DFT results

formula & symmetry & case & method & result & experiment \\
\hline
BeSO₄ & I4̄, no. 82 & - & DFT (PBEsol) & lattice constant a 4.528 Å; cell length c 6.931 Å; calculated density 2.456 g/cc; ⟨dNN⟩ 1.505 Å; minimum first-shell distance around O 1.481 Å; first-shell O bond distance (max.) 1.623 Å & a = 4.49, c = 6.9 Å (diffraction), density = 2.5 g/cm³ (tetragonal, 298 K) \\
wurtzite CdSe & P6₃mc, no. 186 & pressurized to 3 GPa & DFT (PBEsol) & lattice constant a 4.233 Å; cell length c 6.919 Å; calculated density 5.919 g/cc; ⟨dNN⟩ 2.592 Å; minimum first-shell distance around Se 2.592 Å; first-shell Se bond distance (max.) 2.596 Å & CdSe (cadmoselite, P63mc) at ambient pressure: density = 5.6738 g/cm³ (X-ray density); CdSe (hexagonal, P63mc) at ambient pressure: a = 4.309, c = 7.021 Å \\
AuAg2In & P3m1 & - & r2SCAN meta-GGA & lattice constant a 3.064 Å; cell length c 9.258 Å; calculated density 11.64 g/cc; ⟨dNN⟩ 2.886 Å & - \\
Ru & Fm3̄m, no. 225 & - & DFT (PBEsol) & lattice constant a 3.768 Å; calculated density 12.55 g/cc; ⟨dNN⟩ 2.665 Å; average distance between Ru and its 12 nearest neighbours 2.665 Å & Ru (hcp, P63/mmc): density = 12.4 g/cm³ (298 K) \\
Ta₂Si & I4/mcm, no. 140 & pressurized to 8 GPa & DFT (PBEsol) & lattice constant a 6.072 Å; cell length c 4.981 Å; calculated density 14.10 g/cc; ⟨dNN⟩ 2.558 Å; minimum first-shell distance around Ta 2.593 Å; first-shell Ta bond distance (max.) 3.216 Å & Ta2Si (CuAl2 type, I4/mcm) at ambient pressure: a = 6.157, c = 5.04 Å; Ta2Si (I4/mcm) at ambient pressure: density = 13.54 g/cm³ (X-ray) \\
TaW₂MoC₄ & Pmm2, no. 25 & - & DFT (PBEsol) & lattice constant a 2.920 Å; b lattice parameter 5.669 Å; cell length c 5.071 Å; calculated density 13.70 g/cc; ⟨dNN⟩ 2.179 Å & - \\
L12 Pt3Sn & Pm-3m & - & DFT (PBEsol) & lattice constant a 4.007 Å; calculated density 18.18 g/cc; ⟨dNN⟩ 2.833 Å & a = 4 Å (L1_2) \\
BeZnSeTe & P3m1, no. 156 & (0001) in-plane biaxial strain of -0.75% & DFT (PBEsol) & lattice constant a 3.936 Å; cell length c 6.548 Å; calculated density 5.310 g/cc; ⟨dNN⟩ 2.326 Å; minimum first-shell distance around Be 2.222 Å; first-shell Be bond distance (max.) 2.423 Å & - \\
chalcopyrite CuGaSe₂ & - & - & DFT (PBEsol) & lattice constant a 5.575 Å; cell length c 11.08 Å; calculated density 5.616 g/cc; ⟨dNN⟩ 2.397 Å; average distance between Ga and its 4 nearest neighbours 2.434 Å & a = 5.61, c = 11 Å (chalcopyrite, 298 K), density = 5.56 g/cm³ (chalcopyrite) \\
hcp Mg & P6₃/mmc, no. 194 & pressurized to 0.5 GPa & DFT (PBEsol) & lattice constant a 3.156 Å; cell length c 5.147 Å; calculated density 1.818 g/cc; ⟨dNN⟩ 3.153 Å; minimum first-shell distance around Mg 3.153 Å; first-shell Mg bond distance (max.) 3.156 Å & Mg (hcp, P63/mmc) at ambient pressure: a = 3.209, c = 5.211 Å (298 K); Mg (hex, P63/mmc) at ambient pressure: density = 1.74 g/cm³ \\
Cd₂HgSeTe₂ & I4̄m2, no. 119 & - & DFT (PBEsol) & lattice constant a 4.520 Å; cell length c 19.01 Å; calculated density 6.495 g/cc; ⟨dNN⟩ 2.738 Å & - \\
LaCu₂ & P6/mmm, no. 191 & - & DFT (PBEsol) & lattice constant a 4.273 Å; cell length c 3.750 Å; calculated density 7.449 g/cc; ⟨dNN⟩ 2.678 Å; minimum first-shell distance around Cu 2.467 Å; first-shell Cu bond distance (max.) 2.467 Å & a = 4.345, c = 3.819 Å (diffraction) \\